{"formula": "Mg3N2", "sg": "R-3c, No. 167", "xc": "GLLB-SC", "computed Eg^dir [eV]": 3.079, "expt.": "Mg3N2 (anti-bixbyite, Ia-3): band gap = 2.8 eV"}
{"formula": "GeAs4STe6", "sg": "P-3m1, No. 164", "xc": "r2SCAN meta-GGA", "conduction-band effective mass [m_0]": 0.19}
{"formula": "LaInGaAl2", "sg": "Cmcm", "xc": "rev-vdW-DF2", "density of states within about 0.4 eV of the Fermi energy [states/eV per atom]": 0.474}
{"formula": "hcp Sr", "xc": "HSE06 hybrid DFT", "volume [A^3/atom]": 57.4, "expt.": "Sr (Fm-3m): volume = 56.32 Å³/atom (diffraction)"}
{"formula": "Hf2RuRh", "sg": "Fm-3m, No. 225", "xc": "GGA-PBEsol", "formation energy per atom [eV/atom]": -0.80}
{"formula": "Fe2AlSi", "sg": "P4/mmm, No. 123", "case": "under biaxial strain of -3.6% in the (100) plane", "xc": "HSE06 hybrid DFT", "remark": "without LO-TO splitting", "highest Γ-point phonon frequency [cm-1]": 472}
{"formula": "CuAu3Ag8", "sg": "C2/m, No. 12", "xc": "SOGGA", "density of states within about 0.4 eV of the Fermi energy [states/eV per atom]": 0.252}
{"formula": "Mo2GeSi3", "sg": "Amm2, No. 38", "xc": "PET-MAD-S 1.6 (machine-learned potential)", "remark": "without LO-TO splitting", "highest Γ-point phonon frequency [cm-1]": 396}